DFT results

MgZnSnO4 in No. 74 by rigid-ion Morse (force field) → VRH shear modulus G 49.46 GPa, Hill Young's modulus EH 133.9 GPa, highest Γ-point phonon frequency of the simulation cell 837.0 cm^-1, mixing enthalpy with respect to Fd-3m Zn2SnO4 and Fd-3m Mg2SnO4 0.900 meV per atom, Poisson's ratio from the Hill-averaged bulk and shear moduli 0.354, vL (polycrystal) 6.219 km s⁻¹
germanium (Ge) by DFT-LDA → VRH shear modulus G 55.90 GPa, Hill Young's modulus EH 133.8 GPa, single-crystal elastic constant C11 129.3 GPa, single-crystal elastic constant C12 45.57 GPa, single-crystal elastic constant C44 67.81 GPa, Poisson's ratio from the Hill-averaged bulk and shear moduli 0.197; vs measured: shear modulus = 55.7 GPa (isotropic average), Young's modulus = 132 GPa, C11 = 131.5 GPa (298 K), C12 = 48.3 GPa (single crystal, 298 K, adiabatic), C44 = 67.1 GPa (diamond structure), Poisson's ratio = 0.28
CoPdGe2 in P21 by SevenNet-l3i5 (machine-learned potential) → VRH shear modulus G 22.51 GPa, Hill Young's modulus EH 63.27 GPa, Poisson's ratio from the Hill-averaged bulk and shear moduli 0.406, vL (polycrystal) 3.991 km s⁻¹, S-wave velocity of the polycrystalline material 1.592 km s⁻¹, Debye characteristic temperature from elastic data 220.1 K
YGaO3 in No. 161 by SevenNet-0 (machine-learned potential) → VRH shear modulus G 61.77 GPa, Hill Young's modulus EH 159.9 GPa, highest Γ-point phonon frequency of the simulation cell 638.2 cm^-1, mixing enthalpy with respect to R-3c Y2O3 and R-3c Ga2O3 2.436 meV per atom, Poisson's ratio from the Hill-averaged bulk and shear moduli 0.295, vL (polycrystal) 6.021 km s⁻¹
cadmium(II) telluride (CdTe) by optB88-vdW → VRH shear modulus G 12.60 GPa, Hill Young's modulus EH 33.99 GPa, single-crystal elastic constant C11 47.90 GPa, single-crystal elastic constant C12 32.35 GPa, single-crystal elastic constant C44 17.41 GPa, Poisson's ratio from the Hill-averaged bulk and shear moduli 0.349; vs measured: shear modulus = 14.2 GPa, Young's modulus = 36.52 GPa (cubic), C11 = 52.5 GPa, C12 = 36.5 GPa (zinc blende), C44 = 19.9 GPa (cubic, single crystal), Poisson's ratio = 0.41 (zincblende)
Cd8Se4Te3S in No. 160 by Stillinger-Weber (force field) → VRH shear modulus G 26.27 GPa, Hill Young's modulus EH 66.89 GPa, single-crystal elastic constant C11 85.25 GPa, single-crystal elastic constant C12 31.65 GPa, single-crystal elastic constant C13 29.31 GPa, single-crystal elastic constant C33 91.53 GPa
AlGa2P2As in No. 44 by DFT (PBEsol) → VRH shear modulus G 47.41 GPa, Hill Young's modulus EH 118.8 GPa
CoCuSn2 in No. 164 by PET-OMat-S (machine-learned potential) → VRH shear modulus G 35.19 GPa, Hill Young's modulus EH 94.06 GPa, single-crystal elastic constant C11 135.0 GPa, single-crystal elastic constant C12 89.18 GPa, single-crystal elastic constant C13 64.55 GPa, single-crystal elastic constant C33 155.7 GPa
Hf3ZrC2Si2 in No. 6 by MACE-MPA-0 (machine-learned potential) → VRH shear modulus G 75.13 GPa, Hill Young's modulus EH 194.4 GPa, highest Γ-point phonon frequency of the simulation cell 363.8 cm^-1, Poisson's ratio from the Hill-averaged bulk and shear moduli 0.294, vL (polycrystal) 5.015 km s⁻¹, S-wave velocity of the polycrystalline material 2.709 km s⁻¹
KLiSnN2 in No. 115 by PET-OMat-S (machine-learned potential) → VRH shear modulus G 21.27 GPa, Hill Young's modulus EH 56.16 GPa, single-crystal elastic constant C11 120.9 GPa, single-crystal elastic constant C12 32.35 GPa, single-crystal elastic constant C13 23.94 GPa, single-crystal elastic constant C33 78.39 GPa
La6In8ICl in I4/m by MACE-MPA-0 (machine-learned potential) → VRH shear modulus G 28.60 GPa, Hill Young's modulus EH 72.55 GPa, highest Γ-point phonon frequency of the simulation cell 194.4 cm^-1, mixing enthalpy with respect to I4/mcm La3In4Cl and I4/mcm La3In4I -4.077 meV per atom
Sn4Se5S3 in No. 8 by SevenNet-l3i5 (machine-learned potential) → VRH shear modulus G 15.09 GPa, Hill Young's modulus EH 38.74 GPa, highest Γ-point phonon frequency of the simulation cell 278.5 cm^-1, mixing enthalpy with respect to Fd-3m SnS2 and Fd-3m SnSe2 6.679 meV per atom, Poisson's ratio from the Hill-averaged bulk and shear moduli 0.284, vL (polycrystal) 3.178 km s⁻¹
ZnSiO3 in R32 by rigid-ion Morse (force field) → VRH shear modulus G 73.55 GPa, Hill Young's modulus EH 198.5 GPa, single-crystal elastic constant C11 344.8 GPa, single-crystal elastic constant C12 187.5 GPa, single-crystal elastic constant C13 110.3 GPa, single-crystal elastic constant C33 473.0 GPa
Si2CSn in Cm by PET-OMAD-S (machine-learned potential) → VRH shear modulus G 43.55 GPa, Hill Young's modulus EH 113.1 GPa, highest Γ-point phonon frequency of the simulation cell 707.2 cm^-1, Poisson's ratio from the Hill-averaged bulk and shear moduli 0.298, vL (polycrystal) 5.839 km s⁻¹, S-wave velocity of the polycrystalline material 3.130 km s⁻¹
aluminium nitride (AlN) in No. 216 by DFT (PBE) → VRH shear modulus G 120.9 GPa, Hill Young's modulus EH 300.4 GPa, single-crystal elastic constant C11 283.6 GPa, single-crystal elastic constant C12 149.6 GPa, single-crystal elastic constant C44 179.5 GPa, highest Γ-point phonon frequency of the simulation cell 695.9 cm^-1; vs measured: AlN (P63mc): shear modulus = 130 GPa, Young's modulus = 340 GPa (98% AlN ceramic)
InGaSb2 in No. 8 by MACE-MPA-0 (machine-learned potential) → VRH shear modulus G 16.19 GPa, Hill Young's modulus EH 42.83 GPa
Ge4SnSiN8 in I-4 by PET-MAD-S 1.6 (machine-learned potential) → VRH shear modulus G 99.88 GPa, Hill Young's modulus EH 257.5 GPa, highest Γ-point phonon frequency of the simulation cell 871.2 cm^-1, mixing enthalpy with respect to I-42d Ge2SiN4 and I-42d Ge2SnN4 52.15 meV per atom, Poisson's ratio from the Hill-averaged bulk and shear moduli 0.289, empirical-model Hv 15.08 GPa
Ba2Bi2O2Se3 in No. 12 by DFT (PBEsol) → VRH shear modulus G 23.20 GPa, Hill Young's modulus EH 58.73 GPa, Poisson's ratio from the Hill-averaged bulk and shear moduli 0.266, vL (polycrystal) 3.274 km s⁻¹, S-wave velocity of the polycrystalline material 1.848 km s⁻¹
AIS (AgInS2) in No. 12 by r2SCAN+D4 → VRH shear modulus G 25.31 GPa, Hill Young's modulus EH 68.67 GPa, Poisson's ratio from the Hill-averaged bulk and shear moduli 0.357, vL (polycrystal) 4.330 km s⁻¹, S-wave velocity of the polycrystalline material 2.044 km s⁻¹, Debye characteristic temperature from elastic data 253.8 K; vs measured: AgInS2 (chalcopyrite, I-42d): Debye temperature = 201 K
PbGeO4 in Pmn21 by MACE-MPA-0 (machine-learned potential) → VRH shear modulus G 70.24 GPa, Hill Young's modulus EH 181.7 GPa, highest Γ-point phonon frequency of the simulation cell 678.0 cm^-1, Poisson's ratio from the Hill-averaged bulk and shear moduli 0.293, vL (polycrystal) 5.541 km s⁻¹, S-wave velocity of the polycrystalline material 2.997 km s⁻¹
NaCl-type sodium bromide by SevenNet-l3i5 (machine-learned potential) → VRH shear modulus G 10.20 GPa, Hill Young's modulus EH 26.00 GPa, single-crystal elastic constant C11 35.27 GPa, single-crystal elastic constant C12 11.20 GPa, single-crystal elastic constant C44 9.13 GPa, Poisson's ratio from the Hill-averaged bulk and shear moduli 0.275; vs measured: shear modulus = 12 GPa (polycrystal, 298 K), Young's modulus = 29 GPa, C11 = 48 GPa (4.2 K), C12 = 10.13 GPa (single crystal, 298 K), C44 = 9.9 GPa (NaCl structure, single crystal, 298 K, adiabatic, ultrasonic), Poisson's ratio = 0.25 (polycrystal, 298 K)
Mg2Zn6S6SeTe in No. 8 by SevenNet-l3i5+D3(BJ) (machine-learned potential) → VRH shear modulus G 20.60 GPa, Hill Young's modulus EH 55.87 GPa, highest Γ-point phonon frequency of the simulation cell 399.0 cm^-1, mixing enthalpy with respect to Cm Zn8S6SeTe and Cm Mg8S6SeTe 31.56 meV per atom, Poisson's ratio from the Hill-averaged bulk and shear moduli 0.356, vL (polycrystal) 4.786 km s⁻¹
ZrSi7C8 in No. 156 by PET-OMat-S (machine-learned potential) → VRH shear modulus G 133.0 GPa, Hill Young's modulus EH 324.2 GPa, highest Γ-point phonon frequency of the simulation cell 848.6 cm^-1
Sc6Ga2BAl3N12 in No. 157 by SevenNet-0 (machine-learned potential) → VRH shear modulus G 55.45 GPa, Hill Young's modulus EH 148.4 GPa, highest Γ-point phonon frequency of the simulation cell 804.0 cm^-1, mixing enthalpy with respect to P3m1 Sc2GaAlN4 and P3m1 Sc2BAlN4 -11.55 meV per atom, Poisson's ratio from the Hill-averaged bulk and shear moduli 0.338, vL (polycrystal) 7.744 km s⁻¹